Simulation summary

PET-OMat-S (machine-learned potential) predicts that Cu2ZnGeS4 (space group No. 40) has a Voigt–Reuss–Hill shear modulus of 34.69 GPa, a Hill-averaged Young's modulus of 90.07 GPa, an ω_max(Γ) of the simulation cell of 368.5 cm^-1, a relative energy E_rel (reference: I-4 ordering) of 6.013 meV/atom, an isotropic Poisson ratio (VRH) of 0.298 and a polycrystalline longitudinal sound velocity of 5.305 km s⁻¹.
SCAN+rVV10 predicts that Pd3Ge (space group No. 225) has an average volume per atom of 15 Å^3/atom.
r2SCAN+rVV10 gives W3MoSe6Te2 (space group No. 25) a calculated energy band gap of 0.9 eV.
r2SCAN gives double perovskite Ca3WO6 (ε_biax = +1% in the (100) plane) a calculated lowest direct bandgap of 3.821 eV.
HSE06 gives ScIn2AlGaN5 (space group No. 8) a calculated energy band gap of 2.5 eV.
LDA gives C26H26Br2N2Te3 (space group No. 2) (remark: doubtful: it includes the strain energy of another functional's geometry) an E_f of 0.0 eV per atom.
PBEsol predicts that La2CoAuC (space group P4/mmm) has a frequency of the lowest Γ-point optical mode (negative values denote imaginary frequencies) of -28.81 cm^-1.
LDA predicts that cubic perovskite NaTaO3 (remark: doubtful) has an average electron effective mass of 0.39 m_0.
PBEsol gives Sr3CoBi2O9 (space group No. 164) a calculated energy band gap of 0.0 eV.
PBEsol predicts that Cu2SO3 (space group P21/c) has a median optical transition energy of 5.353 eV.
r2SCAN gives Ca2TeF2 (space group P-3m1) (-1.5% biaxial strain in the (11-20) plane) an average volume per atom of 21 Å^3/atom.
HSE06 predicts that La2Zr2O7 (space group No. 12) (ε_biax = -3% in the (001) plane) has a distance from O to its farthest first-shell neighbor of 2.046 Å and a relative change in the (001) interplanar spacing of 4.064 %.
PET-OMat-S (machine-learned potential) gives SrB6 (space group No. 221) a bulk modulus K of 149 GPa.
PBEsol+DMFT predicts that CoCrH6 (space group No. 148) has a calculated energy band gap of 0.0 eV.
PBEsol gives KNiSbBr2Cl4 (space group No. 5) a shear sound speed (polycrystalline) of 1.017 km s⁻¹ and a θ_D from elastic constants of 111.1 K.
r2SCAN+D3(BJ) gives montroydite (HgO) (space group No. 62) an a-axis length of 6.687 Å, a lattice constant b of 5.492 Å, a cell length c of 3.534 Å, a theoretical density of 11.09 g cm⁻³, an average nearest-neighbor distance ⟨d_NN⟩ of 2.057 Å and a d_min(O–first shell) of 2.057 Å. When HgO (Pnma) is measured, a = 6.613, b = 5.521, c = 3.522 Å (diffraction, on the paper's own axes) and the density is 11.1 g/cm³ (montroydite, orthorhombic, 277 K).
OFR2 gives Y2Sc2O (space group No. 123) (under an applied pressure of 8 GPa) a DOS near E_F (about ±0.2 eV) of 0.979 states/eV per atom.
MACE-MPA-0 (machine-learned potential) gives PbIn2Se2Te2 (space group No. 119) an E_f of -0.3 eV per atom.
HSE06 gives VTe2 (space group No. 186) (under an applied pressure of 2 GPa) a calculated energy band gap of 0.0 eV.
SOGGA11 gives tetragonal CaTiO3 perovskite (uniaxial strain ∥ [110]: +0.75%) an average volume per atom of 12 Å^3/atom. In experiments on unstrained CaTiO3 (I4/mcm), the volume is 11.76 Å³/atom (298 K, diffraction).
r2SCAN predicts that Ba3Be3As2PH3 (space group No. 146) has a calculated lowest direct bandgap of 2.292 eV.
r2SCAN+D3(BJ) gives SiCl4 (space group No. 217) (under an applied pressure of 1.5 GPa) a hole eff. mass (directional harmonic avg.) of 1.580 m_0.
EAM (force field) gives Co5Pd2Ni5 (space group No. 12) (remark: without LO-TO splitting) a highest Γ-point phonon frequency of 298 cm^-1.
r2SCAN+D3(BJ) gives C6FI2N3O6 (space group C2) (-2% uniaxial strain along [001]) an average volume per atom of 16 Å^3/atom.